Calculated properties

According to r2SCAN, Fe3Co2Ir (space group Cmmm) has an orbital-resolved DOS at EF for Fe 3d (eV⁻¹ per Fe atom) of 0.72, an orbital-resolved DOS at EF for Co 3d (eV⁻¹ per Co atom) of 0.21 and an orbital-resolved DOS at EF for Ir 5d (eV⁻¹ per Ir atom) of 0.27.
At the r2SCAN level, EuGa2Al2 (space group I4/mmm) shows a DOS(EF) of 0.29 per eV per atom.
At the r2SCAN level, Co4Rh5 (space group I4/mmm, #139) shows an abs. cross section per particle volume (small sphere in water, 400–700 nm) of 10 μm²/μm³ and an abs. cross section per particle volume (small sphere in water, 700–1350 nm) of 2.4 μm²/μm³.
At the r²SCAN+U level, Cd2PdNpO6 (space group C2/m) shows a total magnetic moment per atom of 0.00 μB/atom.
At the r²SCAN shifted to the HSE06 gap level, K2CeTeO6 (space group Fm-3m) shows a refractive index n (λ → ∞) of 1.95, a high-frequency relative permittivity of 3.79, a refractive index at a wavelength of 589 nm of 2.01, an Abbe number of 19, a threshold energy for direct absorption of 1 per micrometer of 3.70 eV and a calculated absorption onset relative to the band gap of 0.37 eV.
According to r2SCAN, LaZn3 (space group R-3m) has an interband contribution to ε2 at 0.5 eV of 97, an interband contribution to ε2 at 0.75 eV of 68, an interband contribution to ε2 at 1 eV of 39, an interband contribution to ε2 at 1.25 eV of 39, an interband contribution to ε2 at 1.5 eV of 30 and an interband contribution to ε2 at 2 eV of 23.
At the r²SCAN+rVV10 level, Br6HgRb4 (space group R-3c, #167) shows a volume per atom of 35.6 Å^3/atom.
At the r²SCAN+U+rVV10 level, Co5MgMnO12 (space group P1, #1) shows an elastic constant C45 of -0.3 GPa, an elastic constant C46 of 2.9 GPa and an elastic constant C56 of 0.5 GPa.
According to r2SCAN, Y2Pd2Sn (space group Cmmm) has an average Bader volume of Y of 15.9 Å³, an average Bader volume of Pd of 23.4 Å³ and an average Bader volume of Sn of 32.6 Å³.
According to r2SCAN, S5Sc6Si (space group C2/m, #12) has a bare conduction-electron plasma energy Ep of 4.63 eV, a lowest principal unscreened plasma frequency of 4.37 eV, a lowest bulk plasmon energy of 19.11 eV, a percentage of solar radiation absorbed by an opaque slab of 47 %, a visible light transmittance of a 10 nm film of 56 % and a hyperbolic spectral bandwidth Δ(ħω) of 0.00 eV.
According to r²SCAN+rVV10, MoS6V2 (space group C2/m, #12) has an elastic constant C11 of 54.0 GPa, an elastic constant C12 of 15.1 GPa, an elastic constant C13 of 45.1 GPa, an elastic constant C22 of 182 GPa, an elastic constant C23 of 18.6 GPa and an elastic constant C33 of 75.6 GPa.
In experiments on LiMgVO4 (Cmcm), the band gap is 3.43 eV (powder, UV-Vis diffuse reflectance). At the HSE06 level, LiMgVO4 (space group Cmcm) shows a calculated bandgap of 5.06 eV.